DFT results

crystal	space group	case	theory	remark	result	experiment
hexagonal-diamond Ge	P6₃/mmc, #194	uniaxially strained by +2% along [1-100]	Tersoff (force field)	without LO-TO splitting	highest optical phonon frequency at Γ 328 cm⁻¹	unstrained Ge (4-layer polytype, P63/mmc): highest zone-centre phonon 299 cm⁻¹ (powder, Raman)
Sn2O3	R-3	+1.2% biaxial strain in the (0001) plane	LDA	doubtful: it relaxed to a cell whose proportions differ from the given one's by over 8%	cell volume per atom 16 Å³ per atom	-
NaLi5Cl3Br3	P1	-	PET-OMAD-S (machine-learned potential)	-	cell volume per atom 24 Å³ per atom	-
In₂TeS₄	C2/m, #12	(001) biaxial strain, ε = -2.25%	r2SCAN+D3(BJ)	-	calculated VBM–CBM gap 1.3 eV	-
CaZn₃Se₄	P-43m, #215	-	r2SCAN	-	cell volume per atom 26 Å³ per atom	-
Y3Lu3Al2O2	Fmmm	-	MACE-MPA-0 (machine-learned potential)	-	formation energy per atom -1.4 eV per atom	-
LiTiRhPb	F-43m	at 10 GPa	DD-r2SCANH	-	calculated smallest valence-to-conduction band gap at the same k-point 1.890 eV	-
BeAgAuSiS₄	I-4, #82	-	r2SCAN	-	conduction-band effective mass 0.25 m_e	-
scheelite-type CaSeO₄	-	-	r2SCAN	-	compression modulus 89 GPa	-
YTiInGa	F-43m, #216	-	MACE-MPA-0 (machine-learned potential)	not the ground state; without LO-TO splitting	highest optical phonon frequency at Γ 150 cm⁻¹	-
VMoSi₄C₆	P3m1, #156	-	PBEsol	-	compression modulus 220 GPa	-
CrMo₂Pd₆Zn₃	Cmmm, #65	-	PBEsol	not the ground state	compression modulus 184 GPa	-